| formula | space group | case | functional | remark | mean electron effective mass [m_e] | experiment |
|---|---|---|---|---|---|---|
| ZrTi2S6 | - | two-dimensional crystal | PBEsol | doubtful: the gap is so narrow that the bands may be inverted | 0.48 | - |
| Cu2InGaS4 | I-4, No. 82 | -1.5% (001) biaxial strain | PBEsol+D3(BJ)+SOC | doubtful: the gap is so narrow that the bands may be inverted | 0.06 | - |
| Mg2Zn2STe3 | Pm, No. 6 | -0.8% (001) biaxial strain | PBE+D3(BJ) | - | 0.13 | - |
| ScPb2SbO6 | P4/mmm, No. 123 | +1.2% (100) biaxial strain | r2SCAN+rVV10 | - | 0.30 | - |
| LuGaO3 | P63/mmc, No. 194 | - | SCAN | - | 0.32 | - |
| GaAlAsSb | R3m | - | revTPSS | - | 0.08 | - |
| InGaP2 | P3m1, No. 156 | - | PBE | - | 0.07 | InGaP2 (alloy, F-43m): electron mass 0.092 m_e (film, optically detected cyclotron resonance) |
| HfGeO4 | Cmmm | - | SCAN | - | 0.33 | - |